crystal & symmetry & system & method & result & measured \\
\hline
α-NaVO3 & C2/c & (20-1) surface & DFT-r2SCAN & γ$_{surf}$ 0.5 J/m^2 & - \\
rhombohedral SrMn(CO$_{3}$)$_{2}$ & R$\bar{3}$, No. 148 & - & a learned potential, harmonic, on a structure that the potential relaxed and DFT didn't & lowest zone-center optical phonon frequency (MLIP, imaginary shown as negative) 68 1/cm; highest Γ-point phonon frequency without LO-TO splitting (machine-learning potential) 1450 1/cm; MLIP-predicted frequency of the softest cell-doubling mode (negative for an unstable mode) -33 1/cm; wavenumber of the largest imaginary mode from a machine-learned force field (written as negative, 0 if absent) -33 1/cm; highest phonon frequency from a machine-learned interatomic potential 1569 1/cm & - \\
Hf3Ge2 & P4/mbm & - & DFT-r2SCAN & calculated energy gap 0.0 eV & band gap = 0 eV (metallic, no gap) \\
orthorhombic Li$_{2}$BeSe$_{2}$ & Ibam, No. 72 & - & r2SCAN+rVV10 & shear modulus of elasticity 22 GPa; E 57 GPa & - \\
Mg3TeO6 & R3 & - & DFT-HSE06 & calculated energy gap 5.1 eV & - \\
ZnRh2Se4 & Fd-3m & - & DFT-HSE06 & calculated energy gap 1.3 eV & - \\
HgCdBr4 & R-3m & - & G0W0 with the Bethe-Salpeter equation (from r2SCAN) & calculated G0W0+BSE optical gap 3.07 eV; lowest direct exciton energy (G0W0+BSE) 3.08 eV; calculated electron–hole binding energy counted in the optical gap E$_{opt}$ 0.47 eV & - \\
tetragonal Zr$_{2}$(BO$_{4}$)(PO$_{4}$) & I$\bar{4}$m2, No. 119 & - & DFT-r2SCAN & shear modulus of elasticity 110 GPa; E 282 GPa & - \\
hexagonal CaMgB$_{4}$ & P6/mmm, No. 191 & - & DFT-r2SCAN & formation enthalpy -0.2 eV/atom & - \\
(1 1 2) tetragonal BeH$_{2}$ surface & P4$_{1}$2$_{1}$2, No. 92 & - & DFT-r2SCAN & γ$_{surf}$ 0.6 J/m^2 & - \\
(2 1 1) cubic Y$_{2}$NiRh surface & Fm$\bar{3}$m, No. 225 & spin polarization neglected & DFT-PBEsol & γ$_{surf}$ 1.3 J/m^2 & - \\
orthorhombic ScAlTiO$_{5}$ & Pnma, No. 62 & - & r2SCAN, of the electrons alone, at long wavelengths & optical birefringence 0.018; n 2.030 & - \\